{"formula": "paraelectric SbSI", "sg": "Pnma", "xc": "vdW-DF-cx", "bulk modulus B0 [GPa]": 23}
{"formula": "MgCu2", "sg": "Fd-3m", "xc": "r²SCAN+rVV10", "bulk modulus B0 [GPa]": 107, "expt.": "bulk modulus = 88.8 GPa (single crystal, 200 K, adiabatic, from single-crystal elastic constants)"}
{"formula": "rock salt YSb", "sg": "Fm-3m", "xc": "rev-vdW-DF2", "bulk modulus B0 [GPa]": 64, "expt.": "bulk modulus = 58 GPa"}
{"formula": "Ti4Mn3Fe", "sg": "P4/mmm", "xc": "r²SCAN", "bulk modulus B0 [GPa]": 99}
{"formula": "Ta6W5Mn", "sg": "Immm", "xc": "r²SCAN", "bulk modulus B0 [GPa]": 202}
{"formula": "CaHf2Ir3", "sg": "P4/mmm", "xc": "r²SCAN", "bulk modulus B0 [GPa]": 141}
{"formula": "Li2IrO3", "sg": "C2/c", "xc": "r²SCAN", "bulk modulus B0 [GPa]": 138, "expt.": "Li2IrO3 (C2/m): bulk modulus = 106 GPa (single crystal, synchrotron single-crystal XRD to 3.8 GPa)"}
{"formula": "InBi4", "sg": "C2/m", "xc": "r²SCAN+rVV10", "bulk modulus B0 [GPa]": 34}
{"formula": "Fe6Co", "sg": "R-3m", "xc": "r²SCAN", "bulk modulus B0 [GPa]": 185}
{"formula": "SrRh2SnP", "sg": "P4/nmm", "xc": "r²SCAN", "bulk modulus B0 [GPa]": 117}
{"formula": "NbI3", "sg": "C2/c", "xc": "r²SCAN+rVV10", "bulk modulus B0 [GPa]": 14}
{"formula": "α-GeTe", "sg": "R3m", "xc": "optB88-vdW", "bulk modulus B0 [GPa]": 33, "expt.": "bulk modulus = 49.9 GPa"}
{"formula": "Ca6PtSb2", "sg": "P-62m", "xc": "r²SCAN+rVV10", "bulk modulus B0 [GPa]": 44}
{"formula": "Li", "sg": "Im-3m", "xc": "optB88-vdW", "bulk modulus B0 [GPa]": 14, "expt.": "bulk modulus = 11.6 GPa (isothermal)"}
{"formula": "V3Fe4Al", "sg": "Pmmm", "xc": "r²SCAN", "bulk modulus B0 [GPa]": 94}
{"formula": "Ni(CO3)(O2)", "sg": "P1", "xc": "r²SCAN+U+rVV10", "bulk modulus B0 [GPa]": 37}